| Crystal | Symmetry | System | observed | Functional | Remark | Result |
|---|---|---|---|---|---|---|
| RbScO2 | P63/mmc | -4.5% biaxial strain in the (0001) plane | unstrained RbScO2 (P63/mmc): a = 3.251, c = 12.786 Å (diffraction) | GGA-PBE | - | a-axis lattice constant 3.137 angstrom; lattice parameter c 13.06 angstrom |
| Ga2AlAsSb2 | P3m1 | Si on the Sb site (Si_Sb) (next to 3 Al and 1 Ga), 1 out of 8 | - | GGA-PBEsol | - | a-axis lattice constant 4.198 angstrom; lattice parameter c 10.32 angstrom; mean distance between the dopant and its 4 nearest neighbours 2.425 angstrom; lattice volume change on a per-atom basis -2.268 % |
| CdS | P63mc | - | - | GGA-PBE | - | a-axis lattice constant 4.192 angstrom; lattice parameter c 27.36 angstrom |
| Ga2AlN3 | Immm | Ti substituting for Ga, 1 in 10 | - | GGA-PBEsol | - | a-axis lattice constant 2.957 angstrom; unit-cell edge length b 4.177 angstrom; lattice parameter c 8.880 angstrom; mean distance between the dopant and its 6 nearest neighbours 2.109 angstrom; lattice volume change on a per-atom basis 1.020 % |
| Ga3AsBi2 | Cm | - | - | GGA-PBEsol | - | a-axis lattice constant 7.482 angstrom; unit-cell edge length b 12.96 angstrom; lattice parameter c 4.314 angstrom |
| YScAlN3 | Imm2 | - | - | GGA-PBE | - | a-axis lattice constant 3.165 angstrom; unit-cell edge length b 4.678 angstrom; lattice parameter c 9.520 angstrom; theoretical density 4.780 g/cc; average nearest-neighbour interatomic distance 2.167 angstrom; average distance d_avg from Al to the 6 nearest atoms 2.206 angstrom |
| ordered Si0.5Ge0.25Sn0.25 | P3m1 | Bi on the Ge site (Bi_Ge), 1 out of 9 | - | GGA-PBEsol | - | a-axis lattice constant 4.072 angstrom; lattice parameter c 6.772 angstrom; mean distance between the dopant and its 4 nearest neighbours 2.771 angstrom; lattice volume change on a per-atom basis 1.751 % |
| ordered Si0.125Ge0.875 | Cmm2 | -1% biaxial strain in the (110) plane | - | GGA-PBEsol | - | a-axis lattice constant 7.913 angstrom; unit-cell edge length b 8.031 angstrom; lattice parameter c 5.595 angstrom |
| columbite-type SnO2 | - | - | a = 4.714, b = 5.727, c = 5.214 Å (powder, X-ray diffraction, on the paper's own axes); SnO2 (P42/mnm): density 6.99 g/cm³ | GGA-PBEsol | - | a-axis lattice constant 4.747 angstrom; unit-cell edge length b 5.757 angstrom; lattice parameter c 5.254 angstrom; theoretical density 6.971 g/cc; average nearest-neighbour interatomic distance 2.043 angstrom; average distance d_avg from Sn to the 6 nearest atoms 2.077 angstrom |
| LaTaO4 | Cmc21 | - | a = 3.931, b = 14.793, c = 5.618 Å (diffraction, on the paper's own axes) | GGA-PBEsol | - | a-axis lattice constant 3.944 angstrom; unit-cell edge length b 14.68 angstrom; lattice parameter c 5.600 angstrom |
| GdCo5 | P6/mmm | Y substituting for Gd, 1 in 6 | - | GGA-PBEsol | not the ground state | a-axis lattice constant 4.841 angstrom; lattice parameter c 3.908 angstrom; mean distance between the dopant and its 18 nearest neighbours 3.000 angstrom; lattice volume change on a per-atom basis -0.093 % |
| In2Al2N3P | Pmm2 | Ge on the N site (Ge_N) (site 1 of 3), 16.7% Ge-doped | - | r2SCAN meta-GGA | - | a-axis lattice constant 3.474 angstrom; unit-cell edge length b 3.624 angstrom; lattice parameter c 10.41 angstrom; mean distance between the dopant and its 4 nearest neighbours 2.394 angstrom; lattice volume change on a per-atom basis 9.879 % |